## alpha-TeO2 (P41212)
r2SCAN results
shear modulus G: 20 GPa
tensile modulus: 52 GPa
expt.: shear modulus 20.42 GPa (tetragonal, 293 K, Hill average from single-crystal constants, ultrasonic pulse), Young's modulus 45 GPa

## MnNiAs (P63mc)
r2SCAN results
maximum atomic magnetic moment μ_max: 3.91 μ_B
net magnetization: 1.13 T
absolute spin polarisation at the Fermi level: 57 %
energy by which FM order is favored over the best competing order: 67 meV per magnetic atom

## Cs3TaSnAs4 (C222)
r2SCAN results
heat of formation: -0.54 eV per atom

## B6Hf3Rh8Ta3 (Pm-3m, #221), NM calculation
r2SCAN results
heat of formation: 0.08 eV per atom

## AgLi2MnP2 (P42/mcm, #132)
r2SCAN results
maximum atomic magnetic moment μ_max: 3.55 μ_B
net magnetization: 0.00 T
absolute spin polarisation at the Fermi level: 0.0 %
energy by which FM order is favored over the best competing order: -5 meV per magnetic atom

## Sb2O3 (Ama2)
HSE06 results
computed E_g^dir: 4.28 eV
computed electronic band gap E_g with SOC included: 4.04 eV
expt.: Sb2O3 (orthorhombic, Pccn): optical gap 3.3 eV; Sb2O3 (phase not stated): band gap 4.2 eV

## CLi2O3 (P3121, #152)
PBE0 results
V/N: 9.7 Å3/atom
expt.: CLi2O3 (C2/c): volume 9.73 Å³/atom (diffraction)

## CsSrLuCl6 (P312)
PBE results
computed E_g^dir: 5.57 eV

## SbSiI7 (P63)
HSE06 results
computed band-gap energy: 2.81 eV

## F5H3Na2 (Cm, #8)
HSE06 results
computed E_g^dir: 9.14 eV
mass density: 2.02 g cm⁻³
decomposition energy (negative if stable): 17 meV/atom

## BaLaNiO6Ru (F-43m, #216)
r2SCAN results
heat of formation: -2.26 eV per atom

## ZnSc2S4 (Fd-3m)
HSE06 results
computed E_g^dir: 1.59 eV
mass density: 3.25 g cm⁻³
expt.: band gap 2.1 eV (powder, 300 K, optical)

## MnRu2O4 (I41md)
r2SCAN+U results
V/N: 11.2 Å3/atom

## Cl9Mo2Tl3 (R3m, #160)
r2SCAN+U results
V/N: 27.6 Å3/atom

## CuNaO (I4/mmm, #139)
HSE06 results
computed E_g^dir: 2.83 eV

## GdCo3NiB4 (Pmn21)
r2SCAN results
bulk modulus K: 223 GPa